{"compound": "Bi2CaN5SrZr10", "space_group": "Cmcm, orthorhombic", "method": "r2SCAN", "volume per atom [A^3/atom]": 20.1}
{"compound": "HfLaO6Ta", "space_group": "P312, trigonal", "method": "r2SCAN", "volume per atom [A^3/atom]": 14.3}
{"compound": "InTa8Te", "space_group": "I4mm, tetragonal", "method": "r2SCAN+rVV10", "volume per atom [A^3/atom]": 19.8}
{"compound": "Sm3Ni3Sb4", "space_group": "I-43d", "method": "r2SCAN", "volume per atom [A^3/atom]": 21.9}
{"compound": "BaO3Ru", "space_group": "Pmn2_1, orthorhombic", "experimental value": "BaO3Ru (R-3m): volume 13.78 Å³/atom (diffraction)", "method": "r2SCAN", "volume per atom [A^3/atom]": 14.7}
{"compound": "AcO4Ta", "space_group": "C2/c, monoclinic", "method": "r2SCAN", "volume per atom [A^3/atom]": 14.8}
{"compound": "Ca4Ga4Al2O12(O2)", "space_group": "Cm", "method": "HSE06", "volume per atom [A^3/atom]": 15.3}
{"compound": "Al3BaLiN4", "space_group": "P4_2/m, tetragonal", "method": "r2SCAN", "volume per atom [A^3/atom]": 12.1}
{"compound": "Ba16HfO40OsW6", "space_group": "P1, triclinic", "method": "r2SCAN", "volume per atom [A^3/atom]": 15.5}
{"compound": "BaP4Re10Ta36", "space_group": "P4/mmm, tetragonal", "method": "r2SCAN+rVV10", "volume per atom [A^3/atom]": 17.6}
{"compound": "O6Sn4Ti", "space_group": "P-42_1c, tetragonal", "method": "r2SCAN", "volume per atom [A^3/atom]": 19.7}
{"compound": "Fe2HgRu", "space_group": "P4_2/mcm, tetragonal", "method": "r2SCAN", "volume per atom [A^3/atom]": 14.7}
{"compound": "Al2BeCu2MgSe2Te4", "space_group": "P2, monoclinic", "method": "HSE06", "volume per atom [A^3/atom]": 25.5}
{"compound": "C2HfN4", "space_group": "C2/c, monoclinic", "method": "r2SCAN", "volume per atom [A^3/atom]": 16.3}
{"compound": "Au2OsTa4", "space_group": "I4/mmm, tetragonal", "method": "r2SCAN", "volume per atom [A^3/atom]": 17.1}
{"compound": "O6SW", "space_group": "P2_1/c, monoclinic", "method": "HSE06+D3", "volume per atom [A^3/atom]": 13.2}
{"compound": "Ba2Cu4O3Sc", "space_group": "I4/mmm, tetragonal", "method": "r2SCAN", "volume per atom [A^3/atom]": 16.6}
{"compound": "W2NiRhB2", "space_group": "Pmn21", "method": "r2SCAN", "volume per atom [A^3/atom]": 10.9}
{"compound": "Zr25Te48", "space_group": "P-31m", "method": "r2SCAN", "volume per atom [A^3/atom]": 31.9}
{"compound": "NO5SiY3", "space_group": "Cmc2_1, orthorhombic", "method": "r2SCAN", "volume per atom [A^3/atom]": 13.0}
{"compound": "InMg2O6Ta", "space_group": "R3, rhombohedral", "method": "r2SCAN", "volume per atom [A^3/atom]": 11.3}
{"compound": "ordered GeSe0.5S1.5", "space_group": "P4_2/nmc, tetragonal", "method": "r2SCAN+rVV10", "volume per atom [A^3/atom]": 23.9}
{"compound": "GaAl3As2P2", "space_group": "C2", "method": "HSE06", "volume per atom [A^3/atom]": 21.7}
{"compound": "Ru7W", "space_group": "P-6m2, hexagonal", "method": "r2SCAN", "volume per atom [A^3/atom]": 13.8}